Calculated properties

When the (01$\bar{1}$3) surface of Ca$_8$Sn$_2$Te$_9$ [P$\bar{3}$m1, #164] is calculated with DFT-r2SCAN (remark: may be polar), the E$_{surf}$ is 0.6 J m⁻².

When PbMn$_2$O$_5$ [P$\bar{1}$, #2] is calculated with r2SCAN+U+rVV10, the mean atomic volume is 13 Å^3/atom.

We ran DFT-r2SCAN on silver(I) metaphosphate [C2/c, #15] and found that its bulk modulus K is 27 GPa.

When BaPbTe$_2$ [R$\bar{3}$m, #166] is calculated with r2SCAN+rVV10, the magnetic moment is 0.0 Bohr magnetons per atom.

When the (110) surface of Zr$_2$ON$_2$ [Pnma, #62] is calculated with DFT-PBEsol, the E$_{surf}$ is 1.1 J m⁻².

When K$_2$CuVS$_4$ [Fddd, #70] is calculated with DFT-HSE06, the calculated energy band gap is 1.9 eV.

We ran DFT-r2SCAN on TaReO6 [R3] and found that its magnetic moment is 0.0 Bohr magnetons per atom.

We ran r2SCANh on Mg$_{12}$BeS$_{13}$ [R3, #146] and found that its magnetic moment is 0.0 Bohr magnetons per atom.

We ran DFT-r2SCAN on Fe$_2$RhSi$_6$ [Cmmm, #65] (spin-unpolarized) and found that its modulus of rigidity (G) is 105 GPa and its Young modulus is 265 GPa.

We ran DFT-HSE06 on TlAl$_7$W$_{12}$O$_{48}$ [P1, #1] and found that its calculated minimum direct energy gap is 4.84 eV and its calculated band gap with SOC is 4.85 eV.

When the (100) surface of Er4Mg7Ge6 [C2/m] is calculated with DFT-r2SCAN, the E$_{surf}$ is 0.9 J m⁻².

When Ca11ZrC24 [C2/m] is calculated with r2SCANh, the calculated energy band gap is 1.2 eV.

When the (110) surface of LiBaAl$_3$N$_4$ [P4$_2$/m, #84] is calculated with r2SCAN+rVV10, the E$_{surf}$ is 1.3 J m⁻².

We ran DFT-r2SCAN on GdSc$_3$S$_6$ [P2$_1$/m, #11] and found that its modulus of rigidity (G) is 41 GPa and its Young modulus is 106 GPa.

When Pd3Cu [Pm-3m] is calculated with DFT-r2SCAN, the magnetic moment is 0.0 Bohr magnetons per atom.

When Ba$_2$HfSiO$_6$ [Fm$\bar{3}$m, #225] is calculated with QSGW with the vertex, the E$_g$ (QSGW with vertex corrections) is 7.21 eV and the lowest direct QP bandgap (QSGW incl. vertex correction) is 7.21 eV.

When Cu5As2 [R-3m] is calculated with DFT-PBEsol, the mean atomic volume is 14 Å^3/atom. Experimentally, Cu5As2 (Ibam) has a volume of 13.57 Å³/atom (diffraction).

When Ca$_5$Pd$_{24}$Ag$_3$ [Cmm2, #35] is calculated with DFT-r2SCAN, the energy above the convex hull of competing phases is 50 meV/atom and the electronic density of states at the Fermi level N(E$_F$) is 0.95 per eV per atom.

When K$_6$LaIrTa$_6$O$_{21}$ [R$\bar{3}$, #148] is calculated with r2SCANh, the formation energy is -2.8 eV atom⁻¹.

When Pd$_{16}$Se$_3$ [C222, #21] is calculated with DFT-r2SCAN, the modulus of rigidity (G) is 22 GPa and the Young modulus is 62 GPa.

We ran DFT-r2SCAN on AlTi2N3 [P4/nmm] and found that its formation energy is -1.7 eV atom⁻¹.

We ran r2SCAN+rVV10 on LaCu3 [Immm] and found that its density ρ is 8.03 g/cm^3, its energy above the convex hull of competing phases is 39 meV/atom, its cohesive energy is 4.27 eV atom⁻¹ and its electronic density of states at the Fermi level N(E$_F$) is 0.70 per eV per atom.

We ran a fit to the RPA's screening (on r2SCAN's bands) on La4O4SeS2 [Amm2] and found that its range-separation parameter is 1.31 Å⁻¹.

When TiHg [P4/nmm, #129] is calculated with DFT-r2SCAN, the calculated energy band gap is 0.0 eV.